formula, space group, case, functional, result, experiment
L10 CoNi, -, "(110) face, t_film = 5.1 Å", PBEsol+DMFT, largest persistent d-electron local moment in the paramagnet 1.687 μB; largest instantaneous d-shell moment m_inst 1.890 μB, -
SnSiGe2C4, I212121, -, PBEsol, enthalpy of formation 0.34 eV/atom, -
ZnBi2F8, "C2/m, monoclinic", "(010) face, t_film = 7.3 Å", PBEsol, electron affinity 3.35 eV, -
AuBi, "Fm-3m, cubic", "(110) face, t_film = 10.3 Å", PBEsol, WF 4.54 eV, -
Ca2GeO4, Fddd, -, PBEsol0, average volume per atom 13.6 Å³ per atom, "Ca2GeO4 (Pnma): volume 14.46 Å³/atom (295 K, diffraction)"
FrNa2AsS4, I-42m, -, HSE06, calculated maximum gap around the Fermi energy 3.318 eV; calculated occupied-unoccupied gap 3.318 eV, -
Pt4Cu3Al, "C2/m, monoclinic", "(100) face, t_film = 9.9 Å", PBEsol, WF 5.13 eV, -
MgSc4Cu5, "P4/mmm, tetragonal", "neutral Mg-site vacancy, 40-site supercell", r2SCAN, N(E) within ~0.4 eV of E_F 0.689 states/eV per atom, -